Calculated properties

Q: What does PET-OMat-S (machine-learned potential) give for Fe2CoPtNi8 (Amm2) (remark: without LO-TO splitting)?
A: The highest Γ-point phonon frequency is 272 cm⁻¹.

Task: estimate the PET-OMat-S (machine-learned potential) result for InGaAsSb (R3m) (at 6 GPa) (remark: without LO-TO splitting).
Answer: highest Γ-point phonon frequency 262 cm⁻¹

Task: estimate the MACE-MPA-0 (machine-learned potential) result for Al2AgCo (P4/mmm, No. 123) (-1% uniaxial strain along [001]) (remark: without LO-TO splitting).
Answer: highest Γ-point phonon frequency 350 cm⁻¹

Task: estimate the SevenNet-0 (machine-learned potential) result for KScTi2O6 (Amm2) (remark: without LO-TO splitting).
Answer: highest Γ-point phonon frequency 744 cm⁻¹

Q: What does SevenNet-l3i5 (machine-learned potential) give for AlScY2O6 (R-3, No. 148) (remark: without LO-TO splitting)?
A: The highest Γ-point phonon frequency is 688 cm⁻¹.

Task: estimate the GGA-PBE result for CuZrSi2 (P4/nmm, No. 129) (-1% biaxial strain in the (001) plane) (remark: without LO-TO splitting).
Answer: highest Γ-point phonon frequency 356 cm⁻¹

Task: estimate the PET-OMat-S (machine-learned potential) result for Fe7NiB4 (Cmm2, No. 35) (remark: without LO-TO splitting).
Answer: highest Γ-point phonon frequency 546 cm⁻¹

Task: estimate the GGA-PBEsol result for LiOH (R3m, No. 160) (-4.5% uniaxial strain along [0001], other dimensions held) (remark: without LO-TO splitting).
Answer: highest Γ-point phonon frequency 3551 cm⁻¹
In the lab, unstrained LiOH (P4/nmm) shows a highest zone-centre phonon of 3678 cm⁻¹ (powder, infrared absorption).

Task: estimate the Stillinger-Weber (force field) result for Hg2SSe (P3m1, No. 156) (remark: without LO-TO splitting).
Answer: highest Γ-point phonon frequency 339 cm⁻¹

Q: What does DFT-LDA give for alpha-SnS (Pnma, No. 62) (remark: without LO-TO splitting)?
A: The highest Γ-point phonon frequency is 276 cm⁻¹.

Q: What does PET-OMAD-S (machine-learned potential) give for CdSiN2 (P3m1, No. 156) (on the lattice of ZnSiN2) (remark: without LO-TO splitting)?
A: The highest Γ-point phonon frequency is 1257 cm⁻¹.

Q: What does GGA-PBEsol give for NbLiO3 (C2/m, No. 12) (remark: without LO-TO splitting)?
A: The highest Γ-point phonon frequency is 750 cm⁻¹.
As measured, NbLiO3 (R-3) has a highest zone-centre phonon of 738 cm⁻¹ (powder, Raman scattering).

Task: estimate the MACE-MPA-0 (machine-learned potential) result for Zr2Hf4CS5 (Cm, No. 8) (remark: doubtful: this method may have relaxed the cell to another structure than the given one; without LO-TO splitting).
Answer: highest Γ-point phonon frequency 521 cm⁻¹

Q: What does PET-MAD-S 1.6 (machine-learned potential) give for AlSb (F-43m, No. 216) (+3% biaxial strain in the (001) plane, other dimensions held) (remark: without LO-TO splitting)?
A: The highest Γ-point phonon frequency is 286 cm⁻¹.
In experiments on unstrained AlSb (F-43m), the highest zone-centre phonon is 319 cm⁻¹ (infrared reststrahlen reflectivity).

Q: What does PET-MAD-S 1.6 (machine-learned potential) give for VSiC2 (P3m1, No. 156) (remark: without LO-TO splitting)?
A: The highest Γ-point phonon frequency is 841 cm⁻¹.

Q: What does DFT-LDA give for Ge3Si5 (Cm, No. 8) (remark: without LO-TO splitting)?
A: The highest Γ-point phonon frequency is 489 cm⁻¹.

Q: What does SevenNet-0 (machine-learned potential) give for TiSiO4 (I-4, No. 82) (remark: without LO-TO splitting)?
A: The highest Γ-point phonon frequency is 1060 cm⁻¹.

Task: estimate the r2SCAN meta-GGA result for ZnS (F-43m) (on the lattice of ZnSe) (remark: without LO-TO splitting).
Answer: highest Γ-point phonon frequency 201 cm⁻¹
Experiment gives unstrained ZnS (F-43m) a highest zone-centre phonon of 277.5 cm⁻¹ (16 K, Raman scattering).

Task: estimate the PET-OMat-S (machine-learned potential) result for Al2GaInP4 (P3m1, No. 156) (+3% biaxial strain in the (0001) plane) (remark: without LO-TO splitting).
Answer: highest Γ-point phonon frequency 420 cm⁻¹

Task: estimate the PET-OMat-S (machine-learned potential) result for Co2NCl (P-4m2, No. 115) (remark: without LO-TO splitting).
Answer: highest Γ-point phonon frequency 709 cm⁻¹

Task: estimate the GFN1-xTB (tight binding) result for InGaAs2 (P3m1, No. 156) (remark: without LO-TO splitting).
Answer: highest Γ-point phonon frequency 254 cm⁻¹

Q: What does r2SCAN meta-GGA give for AlGaSc3N5 (Cm, No. 8) (remark: without LO-TO splitting)?
A: The highest Γ-point phonon frequency is 720 cm⁻¹.

Q: What does GGA-PBE give for PbSnSe2 (R-3m, No. 166) (-3.6% biaxial strain in the (10-10) plane) (remark: without LO-TO splitting)?
A: The highest Γ-point phonon frequency is 145 cm⁻¹.

Task: estimate the GGA-PBEsol result for rock-salt TlBr (Fm-3m, No. 225) (+2.4% uniaxial strain along [001]) (remark: without LO-TO splitting).
Answer: highest Γ-point phonon frequency 60 cm⁻¹
Experimentally, unstrained TlBr (Pm-3m) has a zone-centre TO phonon of 43 cm⁻¹ (infrared reflectivity oscillator fit).

Q: What does GGA-PBE give for Ru2TaTi (Fm-3m, No. 225) (at 6 GPa) (remark: without LO-TO splitting)?
A: The highest Γ-point phonon frequency is 223 cm⁻¹.

Task: estimate the PET-MAD-S 1.6 (machine-learned potential) result for YInAs4Al2N8 (Cm, No. 8) (remark: without LO-TO splitting).
Answer: highest Γ-point phonon frequency 815 cm⁻¹

Q: What does r2SCAN meta-GGA give for GaInPAs (R3m, No. 160) (+1.5% uniaxial strain along [0001], other dimensions held) (remark: without LO-TO splitting)?
A: The highest Γ-point phonon frequency is 314 cm⁻¹.

Task: estimate the GGA-PBEsol result for Cd2SSe (P3m1, No. 156) (remark: without LO-TO splitting).
Answer: highest Γ-point phonon frequency 263 cm⁻¹

Task: estimate the MACE-MPA-0 (machine-learned potential) result for AlGaIn2O6 (P-6m2, No. 187) (remark: without LO-TO splitting).
Answer: highest Γ-point phonon frequency 685 cm⁻¹

Task: estimate the r2SCAN meta-GGA result for InScY2N4 (P4mm, No. 99) (remark: without LO-TO splitting).
Answer: highest Γ-point phonon frequency 620 cm⁻¹

Q: What does DFT-LDA give for PdP2 (C2/c, No. 15) (remark: without LO-TO splitting)?
A: The highest Γ-point phonon frequency is 473 cm⁻¹.

Q: What does DFT-LDA give for half-Heusler BiNiMg (at 3 GPa) (remark: without LO-TO splitting)?
A: The highest Γ-point phonon frequency is 248 cm⁻¹.